Formula, Symmetry, Case, Functional, Remark, Result, observed
Ti2Pt2S3Se5, Pm, -, SCAN, doubtful: it includes the strain energy of another functional's geometry, ΔE_f -0.92 eV per atom, -
Au1 Nb1, P4/mmm, +1% (001) biaxial strain, DFT (PBEsol), -, cell volume per atom 17.0 A^3/atom, -
C18H10Te2, P2_1/c, -, rVV10, -, cell volume per atom 11.5 A^3/atom, -
ordered Sc2Cd0.5Zn0.5Cu, R-3m, -, r²SCAN+D3(BJ)-ATM, -, cell volume per atom 18.3 A^3/atom, -
Cd1 Co1 F5, Immm, ferromagnetic (110) planes stacked antiferromagnetically, HSE06 hybrid DFT, -, maximum site-projected spin moment 3.297 μB; energy relative to the ferromagnetically initialized state -73.49 meV per Co atom, -
D019 Ni3In, -, -, r²SCAN+rVV10, -, ΔE_f -0.07 eV per atom, formation enthalpy -47.1 kJ/mol (at 298 K)
Fe3N8, R-3m, spins parallel, r2SCAN meta-GGA, -, net spin moment 0.31 Bohr magnetons per atom, -
Lu2CuN3, Immm, on the lattice of La2CuN3, HSE06 hybrid DFT, -, calculated E_gap 0.00 eV, -
potassium hexachlorotantalate(IV) (K2TaCl6), Fm-3m, -, MACE-MPA-0 (machine-learned potential), -, ΔE_f -1.75 eV per atom, "formation enthalpy -1684 kJ/mol, or -1.939 eV/atom (powder, 298.15 K, National Bureau of Standards evaluation of thermochemical measurements)"
CsRbRuCl4Br2, I-4m2, -, PET-OMat-S (machine-learned potential), -, elastic stiffness c44 6.70 GPa; Hill-averaged Poisson ratio 0.273; longitudinal sound velocity v_l (polycrystalline) 2.149 km s⁻¹; shear sound speed (polycrystalline) 1.200 km s⁻¹; θ_D^el 124.7 K, -
SrNb2O6, P-31m, -2.4% biaxial strain in the (0001) plane, HSE06 hybrid DFT, -, unit-cell parameter a 5.165 angstrom; unit-cell parameter c 5.469 angstrom; density 4.856 g/cc; avg. NN distance r_NN 2.026 angstrom; shortest Nb–neighbor distance in the first coordination shell 1.961 angstrom; first-shell Nb bond distance (max.) 1.961 angstrom, unstrained SrNb2O6 (P21/c): density 5.174 g/cm³ (from XRD lattice parameters)
Al4 Co5 Cu1, P4/mmm, -, DFT (PBEsol), -, net spin moment 0.07 Bohr magnetons per atom, -
C22H10Cl4N2, P-1, at 1.5 GPa, HSE06+D3, -, unit-cell parameter a 7.038 angstrom; b lattice parameter 8.399 angstrom; unit-cell parameter c 8.566 angstrom; density 1.712 g/cc; avg. NN distance r_NN 1.235 angstrom; shortest C–neighbor distance in the first coordination shell 1.081 angstrom, -
Cr2 Mg2 O7, C2/m, up-up-down magnetic order, BLYP+U, -, maximum site-projected spin moment 1.405 μB; relative energy (ferromagnetic start = 0) 2.483 meV per Cr atom, -
Ca2 F2 Te1, P-3m1, "-1.5% (11-20) biaxial strain, out-of-plane dimension fixed", DFT (PBEsol), -, strain energy per atom 4.048 meV/atom; half-trace of the in-plane stress tensor (compression negative) -2.210 GPa, -
C10H12O8, P-1, -, r²SCAN+D3(BJ), -, first-shell C bond distance (max.) 1.501 angstrom, -
L12 Pt3Sn, Pm-3m, -, DFT (PBEsol), -, calculated E_gap 0.00 eV, -
TiCrNi6, Pmm2, -, PBEsol+DMFT, -, largest paramagnetic-state d-shell local moment at long times 1.364 μB; largest instantaneous d-electron local moment 2.477 μB; quasiparticle mass renormalisation 1.866, -
C2H12B2N2, P21/c, -, TASK, -, orientationally averaged effective hole mass (harmonic average) 2.020 m₀, -
Cu1 O1 P1 Th1, P4/nmm, -2% (110) biaxial strain, DFT (PBEsol), -, 589 nm reflectivity 42.85 %; n at 589 nm 4.341; optical extinction coefficient at a wavelength of 589 nm 1.363; n at 193 nm 2.640; optical extinction coefficient at a wavelength of 193 nm 2.087, -
Bi1 Ca2 O6 Sc1, Fm-3m, -, DFT (PBEsol), -, cell volume per atom 13.6 A^3/atom, -
ordered Mg0.5Zn0.5S0.5Se0.5, Pm, -, DFT (PBEsol), -, ε(0) 8.3, -
ordered In0.75Al0.25As0.5Sb0.5, P-4m2, cell parameters taken from In3AlP2Sb2, DFT-LDA, -, "calculated direct gap E_g,dir 0.190 eV", -
Ge6 Ni6 Zr1, P6/mmm, -, MACE-MPA-0 (machine-learned potential), -, cell volume per atom 13.8 A^3/atom, -